Calculated properties

With DFT (PBEsol), we obtain for IrAgNi2Al4 in R-3m, #166 a lowest optical phonon at the zone centre (negative if imaginary) of 70.42 cm⁻¹.
Calculations on TiNb2Ru4Al in R-3m, #166 (R-3m-ordered, unlike-pair fraction 100%) with r2SCAN meta-GGA yield a volume of 14.8 Å³/atom.
Calculations on Ni3P in I-4 (-1.2% uniaxial strain along [001]) with MS2 yield a density of states within about 0.4 eV of the Fermi level of 0.636 states/eV per atom.
With vdW-DF, we obtain for Bi2Te3-type indium sesquitelluride a volume of 35.0 Å³/atom. When In2Te3 (F-43m) is measured, the volume is 35.18 Å³/atom (diffraction).
With mBJ, we obtain for SrCa5Te6 in C2/m (remark: doubtful) an electron effective mass of 0.42 m_e.
Calculations on MnCu4S5 in I-4 with BEEF-vdW yield a magnetic moment of 0.11 μB/atom.
Calculations on SrCaZnS3 in Cmcm, #63 with HSE12s yield a calculated band gap of 3.48 eV.
With r2SCAN meta-GGA, we obtain for Sr2TiSnO6 in Fm-3m, #225 a volume of 12.7 Å³/atom.
Calculations on NbZrInAl in P4mm, #99 with DFT-LDA (remark: doubtful) yield a mean Fermi velocity of 4.032 10⁵ m/s.
With r2SCAN meta-GGA, we obtain for Zr5Se4 in I4/m (+2% uniaxial strain along [110]) a lattice constant c of 3.644 Å, a density of 6.365 g/cm³, a mean distance to the nearest neighbour of 2.776 Å, a shortest distance from Se to its first shell of neighbours of 2.755 Å, a longest distance from Se to its first shell of neighbours of 2.893 Å and a mean transverse strain of -0.651 %.
With r2SCAN meta-GGA, we obtain for CdCr2VO6 in R3, #146 (uniaxial [11-20] strain of +2%) (remark: doubtful: the cells may differ in a second way, such as a distortion that only some of them made, so their differences needn't come from the stated change) an energy relative to the unstrained cell of -8.197 meV/atom.
Calculations on HfTaSeTe3 in Pm (+2% biaxial strain in the (001) plane) with optB88-vdW yield a calculated band gap of 0.00 eV.
With r2SCAN meta-GGA, we obtain for TiPt9Cu2 in P4/mmm, #123 a lattice constant a of 3.894 Å, a lattice constant c of 11.61 Å, a density of 18.20 g/cm³ and a mean distance to the nearest neighbour of 2.734 Å.
Calculations on C30H16N9 in P-1, #2 with HSE06+D3(BJ) yield a calculated band gap of 0.47 eV.
With AM05, we obtain for orthorhombic tridymite (silicon(IV) oxide) in C2221, #20 (remark: doubtful) a hole mass (harmonic mean over directions) of 2.205 m_e.
With GLLB-SC, we obtain for Li2PtH6 in Fm-3m a calculated smallest direct gap of 6.178 eV.
Calculations on CoReSe4 in Cmmm, #65 with r2SCAN meta-GGA yield a volume of 19.6 Å³/atom.
With PET-OMat-S+D3(BJ) (machine-learned potential), we obtain for tetragonal potassium trifluoromanganate in I4/mcm, #140 (uniaxial [001] strain of -3%) (remark: not the ground state) an energy relative to the unstrained cell of 4.335 meV/atom and a uniaxial stress, positive in tension of -3.217 GPa.
Calculations on WAs in Pnma (on the lattice of WP) with HSE06 hybrid DFT yield a density of states within about 0.2 eV of the Fermi level of 0.260 states/eV per atom, a shear modulus (Hill average) of 147.8 GPa, a Young's modulus (Hill average) of 389.0 GPa, a Poisson's ratio (Hill average) of 0.316, a longitudinal speed of sound in a polycrystal of 6.051 km/s and a transverse speed of sound in a polycrystal of 3.141 km/s.
With DFT-LDA, we obtain for CaTeSe2 in P4mm, #99 a volume of 25.5 Å³/atom.
Calculations on MoRhCoCu in F-43m, #216 with DFT (PBEsol) (remark: not the ground state; without LO-TO splitting) yield a highest zone-center phonon of 230 cm-1.
With r2SCAN meta-GGA, we obtain for In2Ga4PSb5 in P3m1, #156 a reflectance at 589 nm of 39.41 %, a refractive index at 589 nm of 4.217, an extinction coefficient at 589 nm of 0.788, a refractive index at 193 nm of 0.891 and an extinction coefficient at 193 nm of 2.357.
Calculations on BaAl2TiO6 in R-3, #148 with r2SCAN meta-GGA yield a median energy of the optical transitions of 8.941 eV.
Calculations on CsMg4SbP2 in P4/mmm, #123 with HSE06 hybrid DFT yield a bulk modulus of 27 GPa.